Simulation summary

| crystal | space group | system | theory | remark | result | measured |
|---|---|---|---|---|---|---|
| NbGa | Cmcm | -0.5% biaxial strain in the (010) plane | r2SCAN meta-GGA | without LO-TO splitting | highest phonon wavenumber at q = 0 (without LO–TO splitting) 304 cm^-1 | - |
| orthorhombic platinum silicide | - | +3% biaxial strain parallel to (100) | GGA-PBEsol | - | distance from Pt to its farthest first-shell neighbor 2.995 angstrom; out-of-plane strain normal to (100) -2.542 % | - |
| ordered Cd0.25Zn0.75Se0.5Te0.5 | Cm | +3.6% biaxial strain parallel to (001) | Stillinger-Weber (force field) | - | cell volume per atom 28 A^3/atom | - |
| lithium hafnium chloride (Li2HfCl6) | R-3 | - | r²SCAN+D3(BJ) | without LO-TO splitting | highest phonon wavenumber at q = 0 (without LO–TO splitting) 332 cm^-1 | - |
| ordered LiIn0.5Ga0.5S2 | I-4 | - | SCAN+rVV10 | - | cell volume per atom 21 A^3/atom | - |
| MoVN2 | P-6 | - | PET-MAD-S 1.6 (machine-learned potential) | - | incompressibility 287 GPa | - |
| LaMo2Si2C | P4/mmm | +2.4% [110] uniaxial strain | HSE06 hybrid DFT | - | lowest q = 0 optical phonon frequency ν_opt (minus sign if imaginary) 117.7 cm^-1 | - |
| MoCo2NiAl2 | I4mm | - | GGA-PBEsol | - | cell volume per atom 12 A^3/atom | - |
| RuCoPbO6 | P312 | - | MACE-MPA-0 (machine-learned potential) | - | cell volume per atom 13 A^3/atom | - |
| Ca2BiSbO6 | R-3 | - | PBEsol+D3(BJ) | - | formation energy -2.2 eV atom⁻¹ | - |
| Ga3GeSe2 | Immm | - | r2SCAN meta-GGA | - | cell volume per atom 20 A^3/atom | - |
| In6P5N | C222 | - | HSE06 hybrid DFT | - | calculated lowest direct bandgap 0.751 eV | - |
| ordered Hg0.4Zn0.6Se0.8Te0.2 | R3m | +1% biaxial strain parallel to (0001) | Stillinger-Weber (force field) | - | lowest q = 0 optical phonon frequency ν_opt (minus sign if imaginary) 30.82 cm^-1 | - |
| anti-ReO3 copper nitride | - | - | r²SCAN+rVV10 | - | calculated E_gap 0.2 eV | optical gap 1.92 eV (anti-ReO3, UV-vis absorption) |
| MnNi7 | Fm-3m | - | HSE03 | - | calculated E_gap 0.0 eV | - |
| ordered Mg0.25Cd0.5Zn0.25S | R3m | - | GAM | - | incompressibility 51 GPa | - |
| TiWCu | P4/nmm | +2.4% biaxial strain parallel to (110) | GGA-PBEsol | - | cell volume per atom 15 A^3/atom | - |
| ordered Sn0.5Ge0.5Se2 | I-4 | - | HSE06 hybrid DFT | - | calculated lowest direct bandgap 2.362 eV | - |
| CdGa4Sb4Te | R3m | - | HSE06 hybrid DFT | - | calculated E_gap 0.7 eV | CdGa4Sb4Te (alloy, F-43m): band gap 0.8 eV (300 K, handbook value) |
| Li3NbS3Te | R3m | - | GGA-PBEsol | - | lowest q = 0 optical phonon frequency ν_opt (minus sign if imaginary) 55.19 cm^-1; ⟨ε∞⟩ 3.627; isotropically averaged refractive index n(λ → ∞) 1.905; birefringence (ne − no) 0.105 | - |
| ordered Ti3Al0.5In0.5N | Fm-3m | - | LDA (VWN) | - | near-Fermi-level density of states (DOS, window half-width ≈ 0.4 eV) 1.110 states/eV per atom | - |
| Sr4BiMoH4 | Cmmm | - | HISS | - | cell volume per atom 24 A^3/atom | - |
| magnesium cyanamide (MgCN2) | P6_3/mmc | -1.2% [1-100] uniaxial strain | B3LYP | - | calculated E_gap 5.3 eV | - |
| AsInO3 | Pna2_1 | - | SCAN+rVV10 | doubtful | mh* (harmonic average over directions) 1.683 m_e | - |
| Y2SH4 | R-3m | - | GGA-PBEsol | - | formation energy -1.1 eV atom⁻¹ | - |
| CaAcGaO4 | I4mm | - | GGA-PBEsol | - | electron effective mass 0.56 m_e | - |
| Fe2Ni3Pd | P4/mmm | - | HSE06 hybrid DFT | doubtful: it relaxed to a cell whose proportions differ from the given one's by over 8% | calculated E_gap 0.0 eV | - |
| Cd2MgSTe2 | Cm | - | TASK | doubtful | mh* (harmonic average over directions) 0.435 m_e | - |
| I8BrCl3 | P1 | -2.25% biaxial strain parallel to (100) | DD-r²SCANH | - | calculated lowest direct bandgap 2.651 eV | - |
| Au2AgZn | P4/mmm | - | AM05 | - | formation energy -0.2 eV atom⁻¹ | - |
| ordered Ge0.4Si0.6 | Imm2 | - | DFT-LDA | - | calculated lowest direct bandgap 0.308 eV | - |
| NiAuAl2 | P3m1 | - | optB88-vdW | - | formation energy -0.2 eV atom⁻¹ | - |